Computed values

ordered Hf0.75Ti0.25S2 (I-42m) (at 9 GPa) was studied in PBEsol, where its relative volume change equals -7.453 %.
Ni3Sn2Bi2 intermetallic (Cm) (-3% biaxial strain in the (010) plane, other dimensions held) was studied in PBEsol (remark: doubtful), where its E(ε) − E(0) equals 26.36 meV atom⁻¹.
Within LDA, magnesia (P63mc) (on the lattice of ZnO) is found to have a conduction-band effective mass of 0.31 m0.
Within r2SCAN, strontium iodide (Fm-3m) (+1.5% biaxial strain in the (001) plane) is found to have a directionally averaged hole effective mass (harmonic mean) of 0.639 m0, an E(ε) − E(0) of 3.242 meV atom⁻¹ and an average of the two in-plane principal stresses (tension taken as positive) of 0.822 GPa.
Within LDA, hexagonal chromium disilicide is found to have a lowest optical-branch frequency at the BZ center (negative for an imaginary mode) of 211.8 1/cm.
YAl3N4 (yttrium aluminum nitride) (P3m1) (on the lattice of InAl3N4) was studied in PBE, where its nearest-neighbor distance averaged over all atoms equals 1.919 Å and its average distance from the Y site to its 4 nearest neighbors equals 2.160 Å.
potassium metal (Im-3m) was studied in PBEsol, where its DOS near EF (about ±0.2 eV) equals 0.727 states/eV per atom, its Fermi velocity averaged over the Fermi surface equals 8.380 10⁵ m/s, its G_Hill equals 1.38 GPa, its polycrystalline Young's modulus (Hill) equals 3.70 GPa and its single-crystal elastic constant C44 equals 3.02 GPa. In experiments on it, the shear modulus is 1.3 GPa (bcc), the Young's modulus is 3.4 GPa and the C44 is 1.88 GPa (cubic, single crystal, 295 K).
Within PBE+D3(BJ), NbW2MoS8 (Pmm2) (+2% biaxial strain in the (010) plane) is found to have an a-axis length of 3.256 Å, a lattice constant b of 11.91 Å, a lattice constant c of 5.649 Å, a density of 6.160 g/cm^3, a nearest-neighbor distance averaged over all atoms of 2.422 Å and a min. Mo–1NN distance of 2.425 Å.
GdRh3Hg3Ge4 (gadolinium rhodium mercury germanide) (P-6m2) was studied in PBE+U, where its total magnetic moment per atom equals 0.65 Bohr magnetons per atom.
Al2Cu (C2/m) was studied in EAM (force field), where its volume per atom equals 13.5 A^3/atom. In the lab, Al2Cu (I4/mcm) shows a volume of 14.96 Å³/atom (diffraction).
KInSn intermetallic (F-43m) was studied in PET-MAD-S 1.6 (machine-learned potential), where its volume per atom equals 33.6 A^3/atom.
CdHgSeTe (Pmm2) was studied in PBE, where its a-axis length equals 4.548 Å, its lattice constant b equals 4.556 Å, its lattice constant c equals 6.407 Å, its density equals 6.500 g/cm^3, its nearest-neighbor distance averaged over all atoms equals 2.749 Å and its min. Te–1NN distance equals 2.838 Å.